First-principles data

Compound	Space group	Case	Method	Remark	Result	experiment
defect chalcopyrite ZnGa₂S₄	-	chlorine incorporated on the sulfur sublattice, site fraction 1/20	r²SCAN	-	calculated max. energy gap near EF 1.883 eV; calculated energy gap between occupied and unoccupied states 0.582 eV	-
β-Ga₂O₃	-	(100) facet, slab thickness = 17.9 Å	RPBE	doubtful: it includes the strain energy of another functional's geometry	surface energy per unit area 0.29 J m-2	-
NbPS	Immm, #71	neutral vacancy on the phosphorus sublattice, periodic cell with 30 atoms	GGA-PBE	-	mean density of states in a window of roughly ±0.4 eV centred on EF 0.502 states/eV per atom	-
P-AuBr	-	2D form, 3 layers thick	PBE+D3	-	valence band maximum below the vacuum level 5.02 eV	-
B1 SrTe	-	-	GGA-PBE	-	calculated max. energy gap near EF 1.744 eV; calculated energy gap between occupied and unoccupied states 1.744 eV	smallest direct gap = 3.6 eV (optical spectroscopy)
Hf2Au	I4/mmm	(001) surface, 11.6 Å film	GGA-PBEsol	-	mean density of states in a window of roughly ±0.2 eV centred on EF 1.399 states/eV per atom	-
TiTaGe₂	Amm2, #38	(010) facet, slab thickness = 8.9 Å	LDA	-	average distance from each atom to its closest neighbor 2.608 angstrom; slab thickness between the outermost nuclei 7.238 angstrom; minimum interatomic distance 2.558 angstrom	-
cubic WO₃	-	-	PBE+U	-	calculated max. energy gap near EF 0.461 eV; calculated energy gap between occupied and unoccupied states 0.461 eV	WO3 (phase not stated): band gap = 2.8 eV (orthorhombic)
WS₂	P6₃/mmc, #194	-	rev-vdW-DF2	-	electron effective mass 0.53 mₑ	-
InGaNSb	R3m, #160	-	GGA-PBE	-	lattice parameter a 3.941 angstrom; c lattice constant 20.05 angstrom	-
rhombohedral LiNbO₃	R3c, #161	-	PW91	-	cell volume per atom 10.9 Å3/atom	volume = 10.62 Å³/atom (293 K, diffraction)
Fe₅PtNi₄	P4/mmm, #123	-	GGA-PBEsol	-	mean density of states in a window of roughly ±0.4 eV centred on EF 0.795 states/eV per atom; spin polarisation near the Fermi level -39.25 %; largest single-site spin moment (m_max) 2.640 Bohr magnetons	-
LaScSi₂O₇	C2, #5	neutral vacancy on the silicon sublattice, periodic cell with 33 atoms	GGA-PBEsol	-	calculated max. energy gap near EF 2.694 eV; calculated energy gap between occupied and unoccupied states 0.805 eV	-
LaTaO₄	C2/c, #15	neutral vacancy on the lanthanum sublattice, 24-atom supercell, elemental reference states	GGA-PBEsol	-	E_f 14.35 eV	-
AlB3N2P2	Cm	neutral P vacancy (3-fold site), 32-atom cell, from the pure elements	MACE-MPA-0+D3(BJ) (machine-learned potential)	-	E_f 0.89 eV	-
LaFe₂Ge₂	I4/mmm, #139	(100) facet, slab thickness = 8.2 Å	MACE-MPA-0 (machine-learned potential)	-	surface energy per unit area 1.20 J m-2	-
K₅NaSb₂O₈	P2, #3	nitrogen incorporated on the oxygen sublattice (site 2 of 4), 6.25% N doping	HSE06@PBE	-	calculated energy gap between occupied and unoccupied states 2.716 eV; total magnetic moment per cell 1 Bohr magnetons; largest single-site spin moment (m_max) 0.295 Bohr magnetons	-
B1 CdS	-	-	r2SCAN+D4	-	compression modulus 86 GPa	CdS (P63mc): bulk modulus = 60.7 GPa
RhCo3Si4	R3	As substituting for Si (next to 6 Co, 1 Rh and 6 Si), 1 in 16	rev-vdW-DF2	doubtful: it includes the strain energy of another functional's geometry	ΔE_sub 1.41 eV	-
SnGeSe4	P2/m	sheet, 4 layers	PBE+D3(BJ)	-	valence band maximum below the vacuum level 5.68 eV	-
SnSi₂Ge₃	I4̄m2, #119	-	mBJ	-	calculated max. energy gap near EF 0.759 eV; calculated energy gap between occupied and unoccupied states 0.759 eV	-
KBiF₆	P4₂/mcm, #132	antimony incorporated on the bismuth sublattice, site fraction 1/4	GGA-PBEsol	-	lattice parameter a 5.365 angstrom; c lattice constant 9.803 angstrom; mean dopant–neighbour distance over the 6 closest atoms 1.909 angstrom; relative variation of the volume per atom -1.178 %	-
NiCo2SiGe	P3m1	(11-20) surface, 5.7 Å film	rSCAN	-	mean density of states in a window of roughly ±0.2 eV centred on EF 0.872 states/eV per atom	-
TiSn₃S₈	R3̄m, #166	-	GGA-PBE	-	lattice parameter a 7.469 angstrom; c lattice constant 17.56 angstrom	-